* MnP-type iridium monosilicide: PET-OMAD-S (machine-learned potential) volume per atom 14.0 Å³/atom; vs lab value: volume = 13.99 Å³/atom (diffraction)
* Nb3Se5S (Cm): PBE+D3(BJ) volume per atom 20.6 Å³/atom
* TlAlSe2 (I4/mcm): rev-vdW-DF2 volume per atom 26.6 Å³/atom
* 1T-nickel ditelluride (P-3m1): PBEsol volume per atom 21.8 Å³/atom; vs lab value: volume = 22.94 Å³/atom (diffraction)
* In3PAs2 (C2221): PBEsol volume per atom 27.1 Å³/atom
* MgSnAs2 (R3m): PET-OMat-S (machine-learned potential) volume per atom 28.7 Å³/atom
* Ti2SiSn (Pmn21): PBE volume per atom 17.8 Å³/atom
* scandium aluminate (R-3): r2SCAN volume per atom 10.1 Å³/atom; vs lab value: ScAlO3 (Pnma): volume = 9.30 Å³/atom (293 K, diffraction)
* Mg5Zn3Se6Te2 (P1): LDA volume per atom 25.5 Å³/atom
* SnPbSe2 (P4/mmm): PET-OMAD-S (machine-learned potential) volume per atom 27.4 Å³/atom
* Sn2Ge2S3Te (Pm): rev-vdW-DF2 volume per atom 25.1 Å³/atom
* HfTiGe2O8 (I-4m2): MACE-MPA-0 (machine-learned potential) volume per atom 11.3 Å³/atom
* Ca6As2Cl3Br3 (P-4m2): SevenNet-l3i5 (machine-learned potential) volume per atom 28.9 Å³/atom
* ordered Zr0.25Ti0.75O2 (Immm): r2SCAN volume per atom 11.1 Å³/atom
* Ni6Cd2HgPb3 (P-6m2): PBE volume per atom 18.3 Å³/atom
* CsAuICl2 (Fmmm): MACE-MPA-0 (machine-learned potential) volume per atom 38.4 Å³/atom